- CoCl2 (cobalt chloride), ultrathin sheet, +2% uniaxial strain along a shortest lattice vector: WC largest atomic spin magnetic moment 2.486 μB
- Br1 I1 Pb1, ultrathin sheet: GGA-PBEsol electron band mass 0.29 mₑ
- ordered Sc0.25In0.25Al0.5N (Pm, no. 6), +3.6% uniaxial strain along [010]: GGA-PBE largest N–ligand distance in the first coordination shell 2.204 Å, ⟨ε⊥⟩ -1.076 %
- wurtzite AlSb (P63mc), +1% biaxial strain in the (11-20) plane, other dimensions held: AM05 hole conductivity effective mass (directional harmonic mean) 0.202 mₑ, E(ε) − E(0) 2.362 meV/atom, mean biaxial stress (tension positive) 1.232 GPa [experimental value: unstrained AlSb (zincblende, F-43m): hole mass = 0.4 m_e (300 K)]
- CuAu-I-type IrMn, -2.4% biaxial strain in the (110) plane: GGA-PBE calculated VBM–CBM gap 0.0 eV
- KLaIrO4 (I4mm): GGA-PBEsol enthalpy of formation -1.9 eV per atom
- SiSn (P63mc): vdW-DF-cx (remark: without LO-TO splitting) highest optical phonon frequency at Γ 344 cm⁻¹
- ordered Ta0.5Nb1.5CN (R-3m, no. 166), +1.6% biaxial strain in the (0001) plane, other dimensions held: GGA-PBE nearest-neighbor distance averaged over all atoms 2.240 Å, d_min(N–first shell) 2.229 Å, largest N–ligand distance in the first coordination shell 2.271 Å
- intermetallic FeMn2Ni (P4/mmm, no. 123), on the lattice of FePt2Ni: r²SCAN (remark: doubtful) magnetization M 2.8 μB per atom
- YInAlN3 (yttrium indium aluminum nitride) (P2_1, no. 4): HSE06@PBE calculated VBM–CBM gap 3.0 eV
- C1 O8 Si3 (Cmmm, no. 65): GGA-PBEsol hole conductivity effective mass (directional harmonic mean) 1.355 mₑ
- Ni4Mn3SnO12 (Im-3): r²SCAN largest atomic spin magnetic moment 3.780 μB
- NaSn2As2 (sodium tin arsenide) (R-3m, no. 166), at 3 GPa: PET-OMAD-S (machine-learned potential) volume 24 Å³/atom [experimental value: NaSn2As2 (R-3m) at ambient pressure: volume = 25.55 Å³/atom (diffraction)]
- YAlO3 (R-3): PET-OMat-S (machine-learned potential) volume 12 Å³/atom [experimental value: YAlO3 (P63/mmc): volume = 12.34 Å³/atom (diffraction)]
- KBiTiO4 (potassium bismuth titanium oxide) (P4/nmm, no. 129): MACE-MPA-0 (machine-learned potential) lowest ω_opt(Γ) (< 0 if imaginary) -147.6 cm⁻¹
- ordered PbHf0.5Ti0.5O3 (Fm-3m, no. 225): LDA hole conductivity effective mass (directional harmonic mean) 0.429 mₑ
- TaMoN2 (tantalum molybdenum nitride) (P-3m1, no. 164), +1.6% biaxial strain in the (10-10) plane: GGA-PBEsol density of states N(E) averaged over approximately EF ± 0.2 eV 0.402 states/eV per atom, Fermi-surface average of vF 5.959 10⁵ m/s, E(ε) − E(0) 11.45 meV/atom, mean biaxial stress (tension positive) 11.50 GPa
- K2Se (P63/mmc): LDA calculated VBM–CBM gap 1.7 eV
- LiAgCl2 (Pmn21): SevenNet-0 (machine-learned potential) arithmetic mean of the Voigt and Reuss shear moduli 5.88 GPa, E_Hill 16.36 GPa, ν (Hill average) 0.391, isotropic aggregate VP 3.225 km s⁻¹, transverse wave speed cT in a polycrystalline solid 1.366 km s⁻¹, Debye temperature derived from elastic moduli 158.4 K
- Ba2TiRuO6 (barium titanium ruthenium oxide) (P4/mmm, no. 123), on the lattice of Sr2TiRuO6: LDA nearest-neighbor distance averaged over all atoms 2.073 Å, mean bond length between the Ba site and its 12 nearest neighbours 2.724 Å
- intermetallic Ti2RuCu (P2_1/m, no. 11): r²SCAN volume 15 Å³/atom
- intermetallic MnCo (Pm-3m, no. 221): optB86b-vdW C12 158.6 GPa, C44 134.0 GPa, largest atomic spin magnetic moment 2.747 μB, ν (Hill average) 0.281, isotropic aggregate VP 6.510 km s⁻¹, transverse wave speed cT in a polycrystalline solid 3.592 km s⁻¹
- ordered Ba0.5Ca0.5ZrO3 (Amm2, no. 38): PET-OMAD-S (machine-learned potential) volume 14 Å³/atom
- C2 Ge2 Pb1 Si3 (Cm, no. 8), +1% biaxial strain in the (001) plane: GGA-PBEsol largest Si–ligand distance in the first coordination shell 1.959 Å, strain component in the direction normal to (001) -0.629 %